DFT results

With hybrid DFT (HSE06), we obtain for Ti₃Cu₂In₃ [P-62m] a theoretical band-gap energy of 0.00 eV.
Calculations on a (010)-oriented surface of CN [Pnnm] (10.6 Å thick film) with r²SCAN+D3(BJ) yield a theoretical band-gap energy of 0.00 eV.
Calculations on a (110)-oriented surface of MgSc₃In₂ [P4/mmm] (7.5 Å thick film) with hybrid DFT (HSE06) yield a theoretical band-gap energy of 0.00 eV.
With hybrid DFT (HSE06), we obtain for a (110)-oriented surface of pyrite-type platinum(IV) oxide (10.4 Å thick film) a theoretical band-gap energy of 1.14 eV. As measured, PtO2 (P-3m1) has a band gap of 1.3 eV (film, optical).
With TM, we obtain for a (11-20)-oriented surface of NaRhSe₂ [R-3m] (5.7 Å thick film) a theoretical band-gap energy of 0.00 eV.
With DFT-LDA, we obtain for Ca₃ZnTa₄N₄O₈ [P-42m] a theoretical band-gap energy of 0.97 eV.
Calculations on the (100) surface of La2TaN3O [Immm] (4.0 Å film) with hybrid DFT (HSE06) yield a theoretical band-gap energy of 2.20 eV.
With HSE06+D3(BJ), we obtain for a 2D sheet of HfSnPtSe₆ [R3] (thickness 1 layer) a theoretical band-gap energy of 1.58 eV.
Calculations on a (0001)-oriented surface of Mg₄Cu₂Zn [R-3m] (7.0 Å thick film) with HSEsol yield a theoretical band-gap energy of 0.00 eV.
With hybrid DFT (HSE06), we obtain for a (311)-oriented surface of L12 Fe₃Pt (5.5 Å thick film) a theoretical band-gap energy of 0.00 eV.
Calculations on ThPtIn [P-62m] with hybrid DFT (HSE06) yield a theoretical band-gap energy of 0.00 eV.
With N12, we obtain for a (11-20)-oriented surface of GaAlBi₂ [R3m] (9.0 Å thick film) a theoretical band-gap energy of 0.40 eV.
Calculations on MgAl2HfO6 [R3] with r²SCAN-L yield a theoretical band-gap energy of 5.53 eV.
With DFT (PBEsol), we obtain for a (001) film of Ba2CoN2 (about 13 Å thick (on the ordered crystal's own axes)) a theoretical band-gap energy of 0.00 eV.
With MS2, we obtain for NiCoAl₅ [P4/mmm] a theoretical band-gap energy of 0.00 eV.
Calculations on a (001)-oriented surface of BaIrO₅ [P-1] (13.2 Å thick film) with HSE12s (remark: doubtful) yield a theoretical band-gap energy of 0.41 eV.